Computed values

[PET-OMat-S (machine-learned potential)] rock-salt VN (Fm-3m): bulk modulus = 283 GPa; vs experimental value: VN (Fm-3m): bulk modulus 267.7 GPa (film, from elastic constants measured by line-focus acoustic microscopy)
[MACE-MPA-0 (machine-learned potential)] GaIn₃P₄ (Pmm2): bulk modulus = 70 GPa
[PET-MAD-S 1.6 (machine-learned potential)] bcc Li: bulk modulus = 12 GPa; vs experimental value: bulk modulus 11.5 GPa (compressibility)
[DFT (r2SCAN)] InGa₂YN₄ (P2/m): bulk modulus = 188 GPa
[DFT (r2SCAN)] diamond cubic Si (Fd-3m): bulk modulus = 96 GPa; vs experimental value: bulk modulus 97.8 GPa (single crystal, 293 K, from single-crystal elastic constants)
[MACE-MPA-0 (machine-learned potential)] Ni₃PdFe₂Mn₂ (Pmmm): bulk modulus = 152 GPa
[DFT (PBEsol)] NbTaNa₂O₆ (R3): bulk modulus = 84 GPa
[DFT (PBEsol)] ZnSiN₂ (P3m1): bulk modulus = 183 GPa
[PET-OMat-S (machine-learned potential)] Co₄NiZnS₈ (F-43m): bulk modulus = 108 GPa
[PBE+D3(BJ)] PtZrS₄ (P2/m): bulk modulus = 42 GPa
[MACE-MPA-0 (machine-learned potential)] LaBi2O4Cl (P4/mmm), on the lattice of YBi2O4Cl: bulk modulus = 88 GPa
[MACE-MPA-0 (machine-learned potential)] RhAl7 (Pmmm): bulk modulus = 101 GPa